Calculated properties

DFT (PBEsol) run on Li2AuGe in F-43m (remark: without LO-TO splitting) finished: maximum zone-center phonon frequency (no LO-TO splitting) = 384 cm-1
PET-MAD-S 1.6 (machine-learned potential) run on gamma-titanium aluminide, (001) in-plane biaxial strain of -1.5% (remark: without LO-TO splitting) finished: maximum zone-center phonon frequency (no LO-TO splitting) = 334 cm-1
PET-OMAD-S (machine-learned potential) run on defect chalcopyrite cadmium thiogallate (remark: without LO-TO splitting) finished: maximum zone-center phonon frequency (no LO-TO splitting) = 354 cm-1 [expt.: highest zone-centre phonon = 363 cm⁻¹ (single crystal, room-temperature Raman)]
DFT (PBEsol) run on rock-salt SrS in Fm-3m (remark: without LO-TO splitting) finished: maximum zone-center phonon frequency (no LO-TO splitting) = 185 cm-1 [expt.: zone-centre TO phonon = 194 cm⁻¹ (NaCl type)]
DFT (PBEsol) run on ScGaAl2N4 in P-42m, (001) in-plane biaxial strain of +1.2% (remark: without LO-TO splitting) finished: maximum zone-center phonon frequency (no LO-TO splitting) = 692 cm-1
PET-MAD-S 1.6 (machine-learned potential) run on HgMgS2 in P3m1 (remark: without LO-TO splitting) finished: maximum zone-center phonon frequency (no LO-TO splitting) = 327 cm-1
DFT (PBEsol) run on marcasite-type iron diselenide in Pnnm, under uniaxial strain of -1% in the [001] direction (remark: without LO-TO splitting) finished: maximum zone-center phonon frequency (no LO-TO splitting) = 333 cm-1
DFT (PBEsol) run on AuCu3-type YIn3 in Pm-3m, +1% biaxial strain in the (001) plane (remark: without LO-TO splitting) finished: maximum zone-center phonon frequency (no LO-TO splitting) = 164 cm-1
CHGNet 0.3.0 (machine-learned potential) run on AlB2-type ScB2 in P6/mmm, +0.8% biaxial strain in the (10-10) plane (remark: without LO-TO splitting) finished: maximum zone-center phonon frequency (no LO-TO splitting) = 655 cm-1
DFT (PBEsol) run on wurtzite MgSe in P63mc (remark: without LO-TO splitting) finished: maximum zone-center phonon frequency (no LO-TO splitting) = 289 cm-1
DFT (PBEsol) run on cubic barium fluoride in Fm-3m (remark: without LO-TO splitting) finished: maximum zone-center phonon frequency (no LO-TO splitting) = 243 cm-1 [expt.: highest zone-centre phonon = 240.9 cm⁻¹ (fluorite, single crystal, 300 K, Raman spectroscopy)]
DFT (PBEsol) run on magnesia (remark: without LO-TO splitting) finished: maximum zone-center phonon frequency (no LO-TO splitting) = 393 cm-1 [expt.: highest zone-centre phonon = 396 cm⁻¹ (rocksalt, single crystal, 300 K, infrared spectroscopic ellipsometry)]